Simulation summary

Al₂GaP₂Sb in #44 by DFT-PBEsol => calculated band gap 0.67 eV
Al₂CuNi₃ in #123 by optB86b-vdW => electronic density of states near the Fermi level (within about 0.2 eV) 0.517 states/eV per atom
B₅N₂P₂As in #119 by GFN1-xTB (tight binding) => lowest q = 0 optical phonon frequency ν_opt (minus sign if imaginary) 164.4 cm⁻¹
Ge₂SO₃ in #8 by DFT-HSE06 => directional harmonic mean hole mass ⟨1/mh*⟩⁻¹ 0.477 m0
Sn₃Ge₂S₁₀ in #164, -1.6% (0001) biaxial strain by DFT-r2SCAN => calculated band gap 0.92 eV
Ag₃Co₂Ti₃ in #189 by PET-OMat-S (machine-learned potential) => C11 214.3 GPa, C12 106.3 GPa, C13 83.82 GPa, C33 203.5 GPa, C44 -2.15 GPa
ε-tantalum nitride in #189, -0.8% (0001) biaxial strain by DFT-PBEsol => volume per atom 11.1 A^3/atom; vs lab value: unstrained TaN (P-62m): volume = 11.34 Å³/atom (diffraction)
aluminum niobate in #65, +1% (100) biaxial strain by DD-r²SCANH => calculated smallest valence-to-conduction band gap at the same k-point 3.705 eV
silver antimonate in #12 by DFT-HSE06 => enthalpy of formation -1.02 eV per atom
IrLiTe₂ in #164, under +6.75% shear between [112̄0] and [11̄00] by r²SCAN+SOC => calculated band gap 0.00 eV
V₃TaC₄ in #221 by DFT-PBEsol => electronic density of states near the Fermi level (within about 0.4 eV) 0.527 states/eV per atom, isotropic shear modulus μ (Hill approximation) 229.4 GPa, aggregate Young's modulus Y (VRH) 557.4 GPa, maximum zone-centre phonon frequency ω_max of the modelled cell 762.4 cm⁻¹, alloy formation enthalpy from the Fm3̄m parent compounds TaC and VC 52.78 meV/atom, Poisson's ratio νH in the Hill approximation 0.215
Ti3WCN in Imm2 by DFT-r2SCAN => enthalpy of formation -0.88 eV per atom